HSE06 run on orthorhombic Al2 Ga3 P3 Sb2 (Imm2, orthorhombic), (1 0 0) surface, 4.0 Å slab finished: electron affinity χ = 3.58 eV
rev-vdW-DF2 run on La3W2N6 (I4/mmm) (remark: doubtful: it includes the strain energy of another functional's geometry) finished: ΔHf = -1.37 eV/atom
HSE06 run on rhombohedral intermetallic BaAgZn2 (R-3m, rhombohedral), (11-20) surface, 9.0 Å slab finished: calculated VBM–CBM gap = 0.00 eV
PBEsol run on tetragonal intermetallic Mg2TaPt3 (P4/mmm, tetragonal), (1 1 0) surface, 8.1 Å slab finished: DOS within ~0.2 eV of EF = 0.586 states/eV per atom
PBEsol run on CdHg4Te5 (Imm2), (100) surface, 9.2 Å film finished: electron affinity χ = 4.20 eV
r2SCAN run on tetragonal intermetallic Hf2TiGa2 (P4/mbm, tetragonal) finished: unit-cell edge length a = 6.983 Å, cell parameter along the c axis = 3.769 Å, mass per unit volume = 9.834 g/cm^3, mean NN distance = 2.630 Å, separation of the closest pair of atoms = 2.482 Å
SevenNet-0 (machine-learned potential) run on orthorhombic In1 Pd2 Rh1 Sn2 Y3 (Amm2, orthorhombic), (0 1 0) surface, 13.3 Å slab finished: E_surf = 0.96 J m-2
PBEsol+DMFT run on tetragonal intermetallic MgMnPd14 (P4/mmm, tetragonal), V_Pd⁰ (site 2 of 5), supercell of 32 atoms finished: max. long-lived d moment (PM state) = 4.167 Bohr magnetons, largest instantaneous d-shell moment m_inst = 4.240 Bohr magnetons
r2SCAN run on triclinic As3 Ga3 In1 P1 (P1, triclinic) finished: average volume per atom = 23.5 Å³/atom
DD-r2SCANH run on tetragonal lithium thallium iodide (Li2TlI3) (P-4m2, tetragonal), I_i⁰, supercell of 48 atoms (remark: doubtful) finished: calculated width of the largest electronic gap close to EF = 1.753 eV
HSEsol run on rhombohedral intermetallic BaIr (R-3m, rhombohedral) finished: total magnetic moment per atom = 0.40 μ_B/atom
r2SCAN run on tantalum hydride (TaH2), (111) film, thickness of about 10 Å, with substitution of the outermost H by O finished: DOS within ~0.2 eV of EF = 0.425 states/eV per atom
r2SCAN run on monoclinic indium aluminum arsenide (InAl2As3) (Cc, monoclinic), B_Al (site 1 of 2), 1 in every 12 substituted finished: unit-cell edge length a = 7.059 Å, length of lattice vector b = 12.24 Å, cell parameter along the c axis = 7.049 Å, average distance from the dopant site to its 4 nearest neighbors = 2.169 Å, lattice volume change on a per-atom basis = -2.516 %
HSE12 run on tetragonal intermetallic Mn3Co (P4/mmm, tetragonal), (1 1 0) surface, 3.9 Å slab finished: DOS within ~0.2 eV of EF = 0.343 states/eV per atom, degree of spin polarisation around EF = -35.39 %, highest spin moment of any atom = 3.978 Bohr magnetons
rev-vdW-DF2 run on tetragonal intermetallic SrNiSn3 (I4mm, tetragonal), Zr_Sr, 1 in every 5 substituted finished: DOS within ~0.4 eV of EF = 0.432 states/eV per atom
r2SCAN run on tetragonal yttrium scandium silicide (YScSi) (I4/mmm, tetragonal), (1 0 0) surface, 6.3 Å slab finished: calculated VBM–CBM gap = 0.00 eV
MACE-MPA-0 (machine-learned potential) run on orthorhombic barium strontium silicide (BaSrSi) (Pnma, orthorhombic) finished: average volume per atom = 35.5 Å³/atom
r2SCAN run on rhombohedral intermetallic VPd2Au (R3m, rhombohedral) finished: calculated VBM–CBM gap = 0.00 eV
HSE06 run on monoclinic Ag2 O6 Te1 Zn2 (C2/m, monoclinic) finished: ΔHf = -0.95 eV/atom
HSE12s run on tetragonal intermetallic Ir4Pt5 (I4/mmm, tetragonal) finished: calculated VBM–CBM gap = 0.00 eV
r2SCAN run on Ni3V2O8 (Cmce), Ir substituting for V, 1 in 4 finished: calculated width of the largest electronic gap close to EF = 0.682 eV, calculated energy of the lowest unoccupied state relative to the highest occupied state = 0.682 eV [measured: undoped Ni3V2O8 (Kagome staircase, Cmce): band gap 2.29 eV (single crystal, 300 K, optical absorption)]
HSE06 run on Al5As3Sb2 (R3m), P substituting for As (site 1 of 3), 1 in 21 finished: calculated width of the largest electronic gap close to EF = 1.337 eV, calculated energy of the lowest unoccupied state relative to the highest occupied state = 1.337 eV
r2SCAN+rVV10 run on Ca4Tl4S4BrCl3 (R3m) finished: mass per unit volume = 4.797 g/cm^3, mean NN distance = 2.849 Å, unit-cell edge length a = 8.124 Å, cell parameter along the c axis = 23.48 Å, average distance between Cl and its 3 nearest neighbours = 2.801 Å, average distance between Br and its 3 nearest neighbours = 2.951 Å
PET-OMat-S (machine-learned potential) run on monoclinic intermetallic CaSc2Cu9 (C2/m, monoclinic), Cu_Sc⁰, supercell size: 36 atoms, reference: pure elements finished: formation enthalpy = 0.75 eV
PBEsol run on Li2MgMnF6 (R3), Pb substituting for Li (site 1 of 2), 1 in 8 finished: net spin magnetization integrated over the cell = 19 Bohr magnetons, highest spin moment of any atom = 4.321 Bohr magnetons
r2SCAN run on trigonal titanium niobium aluminum carbide (TiNb5Al2C4) (P3m1, trigonal), Zr_Nb (site 2 of 5), 1 in every 20 substituted finished: DOS within ~0.4 eV of EF = 0.321 states/eV per atom
AM05 run on orthorhombic C1 Ge2 Si7 (Imm2, orthorhombic) finished: bulk modulus = 98 GPa
HSE06 run on tetragonal potassium manganese chloride (KMnCl3) (P4/mbm, tetragonal), (1 0 0) surface, 6.9 Å slab (remark: not the ground state) finished: E_surf = 0.12 J m-2
LDA run on triclinic Pb3 S4 Se2 Sn3 (P-1, triclinic), Al_Sn (next to 3 S and 3 Se), 1 in every 9 substituted (remark: doubtful: it includes the strain energy of another functional's geometry) finished: ΔE_sub = 0.64 eV
PBEsol run on Ta3Au2 (I4/mmm), (001) surface, 7.6 Å film finished: WF = 4.89 eV
HSE06 run on TiAuZnAl (P2/m) finished: average volume per atom = 15.7 Å³/atom
PET-OMAD-S (machine-learned potential) run on triclinic hafnium aluminum gallium sulfide (Hf4AlGaS) (P-1, triclinic) finished: transverse elastic wave velocity in the polycrystal = 2.430 km/s, θD^el = 304.2 K